Computed values

CoGaGe (Pnma), -0.75% biaxial strain parallel to (001); MACE-MPA-0 (machine-learned potential); strain energy 0.948 meV per atom; mean in-plane stress σ∥ (positive = tensile) -1.380 GPa
NbCr3C4 (Pm-3m), -1% biaxial strain parallel to (001); PET-OMat-S (machine-learned potential); strain energy 2.629 meV per atom; mean in-plane stress σ∥ (positive = tensile) -4.554 GPa
Na2AgBiS4 (P2); r2SCAN meta-GGA; formation energy per atom -0.62 eV atom⁻¹
Pd3Pb4 (R-3m); r2SCAN meta-GGA; formation energy per atom -0.25 eV atom⁻¹
AuGaSnSe4 (I-4); r2SCAN meta-GGA; electron effective mass 0.12 mₑ
Ba3V2O8 (C2/m); DFT (PBEsol) (remark: doubtful: two programs disagree under PBEsol); electron effective mass 1.95 mₑ
Zr4MnPd3 (P4/mmm); BEEF-vdW; formation energy per atom -0.48 eV atom⁻¹
Ca3GeO (Imma), +2% uniaxial deformation along [100]; PET-OMat-S+D3(BJ) (machine-learned potential); cell volume per atom 20.8 Å^3/atom; vs lab value: unstrained Ca3GeO (Pm-3m): volume 21.14 Å³/atom (diffraction)
A-type La2O3; DFT (PBEsol); cell volume per atom 16.0 Å^3/atom; vs lab value: La2O3 (Ia-3): volume 18.62 Å³/atom (diffraction)
Sc2H2FBr3 (P3m1); RPA@r²SCAN; formation energy per atom -1.81 eV atom⁻¹
Sr2Ag2PSb (P-6m2); HSE06 hybrid DFT (remark: doubtful); calculated VBM–CBM gap 0.28 eV
Cs4ZnCdSb2H2 (Pm), -1% uniaxial strain along [001]; HSE06 hybrid DFT; calculated VBM–CBM gap 1.92 eV
stannite Cu2ZnSiTe4 (I-42m); r2SCAN meta-GGA; cell volume per atom 26.6 Å^3/atom
Cs2CdTiO4 (I-4); MACE-MPA-0 (machine-learned potential); polycrystalline shear modulus in the Voigt-Reuss-Hill approximation 5.31 GPa; Hill Young's modulus EH 15.20 GPa; C11 76.64 GPa; C12 21.09 GPa; C13 34.20 GPa; C33 33.48 GPa
C14H10 (P21), at 3 GPa; r²SCANh; calculated VBM–CBM gap 3.26 eV
Sr4Cu4TeSSe4 (P-1); HSE06 hybrid DFT; calculated minimum direct energy gap 2.033 eV
HfZrS3 (C2/m); PET-MAD-S 1.6 (machine-learned potential); cell volume per atom 20.1 Å^3/atom
A15 Cr3Ge, +1% uniaxial deformation along [111]; HSE06 hybrid DFT; electronic density of states near the Fermi level (within about 0.2 eV) 0.466 states/eV per atom
Na2Ba2UO2S4 (P-1), +3% biaxial strain parallel to (001); EV93; one-third of the trace of the high-frequency dielectric tensor 4.594; orientationally averaged refractive index in the long-wavelength limit 2.143
NbMo3Se6Te2 (P3m1), +1.6% biaxial strain parallel to (0001); r²SCAN+D3(BJ); strain energy 6.604 meV per atom; mean in-plane stress σ∥ (positive = tensile) 3.016 GPa
PtGeO (Pca21); HSE06 hybrid DFT; electron effective mass 0.28 mₑ
Au7Cu (Cmmm); PET-MAD-S 1.6 (machine-learned potential) (remark: doubtful: it relaxed to a cell whose proportions differ from the given one's by over 8%); incompressibility 120 GPa
Ag2Al2S3Te (C2), +1.6% uniaxial strain along [001]; GW (G0W0@HSE06); calculated VBM–CBM gap 3.01 eV
ZnWSe4 (P2/c); DFT (PBEsol); formation energy per atom -0.19 eV atom⁻¹
ZrRhPdAg (Pmmm); r2SCAN meta-GGA; cell volume per atom 16.3 Å^3/atom
Co2AlGe (Fm-3m); PET-OMat-S (machine-learned potential); incompressibility 160 GPa
LaScRu2O6 (R3); MN15-L; electronic density of states near the Fermi level (within about 0.2 eV) 0.417 states/eV per atom; degree of spin polarisation around EF -99.96 %; largest atomic spin magnetic moment 0.874 μB
Pb3Be3S2Se4 (Cm), -0.75% uniaxial strain along [010]; PBEsol+D3(BJ); calculated VBM–CBM gap 0.56 eV
Fe5RhPt2 (I4/mmm); DFT (PBEsol); electronic density of states near the Fermi level (within about 0.2 eV) 1.156 states/eV per atom; degree of spin polarisation around EF -18.49 %; largest atomic spin magnetic moment 2.712 μB; magnetocrystalline anisotropy K per atom (K > 0 for an easy axis) 1.075 meV per atom; magnetocrystalline anisotropy energy per unit volume (positive values favor an easy axis) 13.58 MJ/m³; local orbital moment on the most magnetic species 0.078 μB
orthorhombic In2W3O12, -1.5% biaxial strain parallel to (001); PET-OMAD-S (machine-learned potential); cell volume per atom 18.7 Å^3/atom; vs lab value: unstrained In2W3O12 (Pbcn): volume 18.38 Å³/atom (diffraction)
Sc4RuPd2Zn (R-3m); PET-OMat-S (machine-learned potential); C44 44.13 GPa; isotropic Poisson ratio (VRH) 0.313; longitudinal acoustic velocity (polycrystalline average) 5.003 km/s; S-wave velocity of the polycrystalline material 2.609 km/s; Debye temperature from elastic wave velocities 332.1 K
C20H16Cl4Cu4P4 (P-1); rVV10; polycrystalline shear modulus in the Voigt-Reuss-Hill approximation 3.77 GPa; Hill Young's modulus EH 10.35 GPa; isotropic Poisson ratio (VRH) 0.372